DFT (PBEsol) predicts that Lu2Si2O7 (space group Fd-3m) has a directional harmonic mean hole mass ⟨1/m<sub>h</sub>*⟩⁻¹ of 1.317 m0. MACE-MPA-0 (machine-learned potential) gives ordered HgS0.25Se0.25Te0.5 (space group P3m1) a formation enthalpy of -0.2 eV atom⁻¹. DFT (r2SCAN) gives FeCu (space group P-6m2) ((10-10) biaxial strain, ε = -3%) an average volume per atom of 11 Å³ per atom. DFT (r2SCAN) predicts that TiPbO<sub>2</sub>Se (space group P4/mmm) has a density ρ of 7.368 g/cc, an average nearest-neighbour interatomic distance of 2.280 angstrom, an a of 3.994 angstrom, a c of 5.171 angstrom and an average nearest-neighbor distance at the 2-coordinate Se site of 2.586 angstrom. MACE-MPA-0 (machine-learned potential) predicts that AlGa<sub>2</sub>SbN<sub>2</sub>As<sub>2</sub> (space group P3m1) has a second-order elastic constant C<sub>44</sub> of 14.41 GPa. DFT (PBEsol) gives Cu<sub>2</sub>La (space group P6/mmm) (under 4.5 GPa) an a of 4.225 angstrom, a c of 3.610 angstrom, a density ρ of 7.912 g/cc, an average nearest-neighbour interatomic distance of 2.638 angstrom, a minimum first-shell distance around Cu of 2.440 angstrom and a maximum distance from Cu to its first-shell neighbors of 2.440 angstrom. In the lab, Cu2La (P6/mmm) at ambient pressure shows a = 4.345, c = 3.819 Å (diffraction). PET-OMAD-S (machine-learned potential) gives ScInAlN3 (space group C2/m) an average volume per atom of 11 Å³ per atom. DFT (PBEsol) predicts that cesium hexafluoroniobate (space group R-3) has an a of 7.974 angstrom, a c of 8.136 angstrom, a density ρ of 3.778 g/cc, an average nearest-neighbour interatomic distance of 2.056 angstrom, a minimum first-shell distance around Nb of 1.905 angstrom and a maximum distance from Nb to its first-shell neighbors of 1.905 angstrom. Measurements on it find a = 7.866, c = 8.162 Å (diffraction structure determination). DFT (PBE) predicts that silica (space group C222<sub>1</sub>) has a bulk modulus of 20 GPa. Experimentally, SiO2 (amorphous, fused quartz) has a bulk modulus of 36.4 GPa (ultrasonic). vdW-DF-C09 gives tantalum tetratelluride (space group P4/mcc) (remark: doubtful: differences from other cells or methods may come from unequal k-meshes, smearings or other settings) a second-order elastic constant C<sub>11</sub> of 95.86 GPa, a second-order elastic constant C<sub>12</sub> of 31.69 GPa, a second-order elastic constant C<sub>13</sub> of 18.75 GPa, a second-order elastic constant C<sub>33</sub> of 79.48 GPa and a second-order elastic constant C<sub>44</sub> of -2.30 GPa. hybrid DFT (HSE06) predicts that Cr<sub>2</sub>Hf<sub>5</sub>WN<sub>8</sub> (space group Cm) (remark: not the ground state) has a theoretical energy band gap of 0.0 eV. PET-OMat-S (machine-learned potential) gives Ni<sub>3</sub>Fe<sub>3</sub>Se<sub>4</sub> (space group Cm) a bulk modulus of 81 GPa. BLYP predicts that Ta<sub>2</sub>LiNaS<sub>6</sub> (space group R32) has an average volume per atom of 21 Å³ per atom. DFT (PBEsol) gives Ti<sub>2</sub>TaHfSi<sub>4</sub> (space group Pmm2) (under 9 GPa) a density of electronic states g(E) within roughly 0.2 eV on either side of the Fermi level of 0.546 states/eV per atom. r²SCAN+D4 gives Ag<sub>3</sub>AsSe<sub>3</sub> (space group R3c) a theoretical energy band gap of 1.0 eV. PET-OMAD-S (machine-learned potential) predicts that molybdenum phosphide (space group I4<sub>1</sub>md) has a bulk modulus of 220 GPa. Experiment gives MoP (WC-type hexagonal, P-6m2) a bulk modulus of 213 GPa (powder, 300 K, high-pressure synchrotron XRD). MACE-MPA-0 (machine-learned potential) gives Zr<sub>4</sub>HfN<sub>5</sub> (space group I4/m) a second-order elastic constant C<sub>44</sub> of 103.3 GPa, a Poisson's ratio ν<sub>H</sub> in the Hill approximation of 0.285, a polycrystalline longitudinal sound velocity of 7.127 km s⁻¹, a v<sub>t</sub> (polycrystal) of 3.909 km s⁻¹ and a θ<sub>D</sub>^el of 564.7 K. DFT (LDA) gives B2 CuZr an average volume per atom of 16 Å³ per atom. DFT (r2SCAN) gives ilmenite-type lithium metaarsenate (space group R-3) (remark: without LO-TO splitting) an ω<sub>max</sub>(Γ) of 742 1/cm. optB88-vdW gives AlY<sub>4</sub>N<sub>5</sub> (space group R-3m) a directional harmonic mean hole mass ⟨1/m<sub>h</sub>*⟩⁻¹ of 0.406 m0. DFT (r2SCAN) gives NbMoCSi (space group R3m) an a of 3.129 angstrom, a c of 19.28 angstrom, a density ρ of 6.974 g/cc, an average nearest-neighbour interatomic distance of 2.272 angstrom, a minimum first-shell distance around C of 2.114 angstrom and a maximum distance from C to its first-shell neighbors of 2.174 angstrom. DFT (PBEsol) predicts that indium(I) chloride (space group Cmcm) (ε_[010] = -1.2%, uniaxial) has a softest optical mode frequency at q = 0 (negative if unstable) of 25.25 1/cm. MEAM (force field) gives C14 Laves phase Fe<sub>2</sub>Nb (space group P6<sub>3</sub>/mmc) (shear strain of +1.5% between the [0001] and [1-100] directions) a strain energy per atom of 0.570 meV per atom and a tangential stress of 0.896 GPa. SevenNet-l3i5 (machine-learned potential) gives SrBaOSe (space group P4/mmm) (under 6 GPa) an average volume per atom of 25 Å³ per atom. DFT (PBEsol) gives Pt2GeSi (space group Pmn21) an a of 3.626 angstrom, a b-axis lattice constant of 5.710 angstrom, a c of 6.001 angstrom, a density ρ of 13.12 g/cc, an average nearest-neighbour interatomic distance of 2.458 angstrom and a minimum first-shell distance around Pt of 2.419 angstrom. r²SCAN+D3(BJ)-ATM gives aluminum niobate (space group Pbcn) ((001) biaxial strain, ε = +2.4%) a CBM effective mass of 1.12 m0. DFT (LDA) gives VInPb<sub>2</sub>O<sub>6</sub> (space group Pmm2) ((001) biaxial strain, ε = +2%) a theoretical smallest direct gap of 1.171 eV. AM05 predicts that Ti<sub>5</sub>HfN<sub>6</sub> (space group P-6m2) has a theoretical energy band gap of 0.0 eV. BLYP predicts that hafnium germanate (space group Cmmm) has a static relative permittivity of 22. DFT (PBEsol) gives TiZrHf<sub>2</sub>O<sub>8</sub> (space group C222) ((001) biaxial strain, ε = +3%) an a of 5.718 angstrom, a b-axis lattice constant of 10.63 angstrom, a c of 5.357 angstrom, a density ρ of 6.367 g/cc, an average nearest-neighbour interatomic distance of 2.007 angstrom and a minimum first-shell distance around Ti of 1.957 angstrom. DFT (PBE) predicts that SnMnSe<sub>3</sub> (space group R3) (ε_[0001] = +2%, uniaxial) has a density of electronic states g(E) within roughly 0.2 eV on either side of the Fermi level of 0.412 states/eV per atom, a spin polarization P close to the Fermi level of 9.85 %, a maximum local spin moment of 4.043 Bohr magnetons, a strain energy per atom of 1.059 meV per atom and a σ (uniaxial, tension positive) of 0.763 GPa. DFT (PBEsol) gives germanium an empirical Vickers hardness estimate of 7.015 GPa, a polycrystalline longitudinal sound velocity of 4.979 km s⁻¹, a v<sub>t</sub> (polycrystal) of 2.976 km s⁻¹ and a θ<sub>D</sub>^el of 344.8 K. Experimentally, it has a microindentation hardness of 800 kgf/mm² (single crystal), a longitudinal speed of sound of 5.41 km/s, a transverse speed of sound of 3.207 km/s (cubic, 0 K) and a Debye temperature of 370 K (diamond).